Calculated properties

formula; symmetry; system; method; result; lab value
Rb3OsS4; I4/mmm; -; DFT (PBEsol); formation energy -0.52 eV per atom; -
CoZrSi; Pnma; -3% (100) biaxial strain; HSE06 hybrid DFT; volume 13.9 Å³ per atom; -
C6H16ClN; P31c; at 0.5 GPa; r²SCAN+D3(BJ); calculated smallest direct gap 6.623 eV; -
Sn2CuNiPd4; Pmmm; -; r2SCAN meta-GGA; formation energy -0.34 eV per atom; -
C8H8BrNO2; P21; +2.25% shear strain between [100] and [010]; DD-r²SCANH; calculated smallest direct gap 5.109 eV; -
CaNb2Se6; C2/m; -; MACE-MPA-0 (machine-learned potential); lowest optical phonon at the zone centre (negative if imaginary) -38.02 cm⁻¹; -
Sn4Ru3; R-3m; -; r2SCAN meta-GGA; "density of states within about 0.2 eV of the Fermi level 0.552 states/eV per atom; shear modulus (Hill average) 51.41 GPa; Young's modulus (Hill average) 138.6 GPa; elastic constant C11 224.8 GPa; elastic constant C12 109.8 GPa; elastic constant C13 116.5 GPa"; -
FeCa2O3Cl; P4/nmm; +2% (001) biaxial strain; DFT (PBEsol); magnetic moment 0.60 μB per atom; -
HfIr5Al4; P4/mmm; -; OFR2; density of states within about 0.2 eV of the Fermi level 0.204 states/eV per atom; -
In3HgZn2Ba6; Immm; -; r2SCAN meta-GGA; "lattice constant a 5.932 Å; lattice constant b 8.412 Å; lattice constant c 17.80 Å; density 5.608 g/cm³; mean distance to the nearest neighbour 3.621 Å; shortest distance from In to its first shell of neighbours 3.614 Å"; -
rutile IrO2; -; -; r2SCAN meta-GGA; volume 10.6 Å³ per atom; volume = 10.68 Å³/atom (diffraction)
Zn2K2Rb2SiGe; Cm; ordered Cm structure with 50% unlike-atom pairs; PET-MAD-S 1.6 (machine-learned potential); volume 32.7 Å³ per atom; -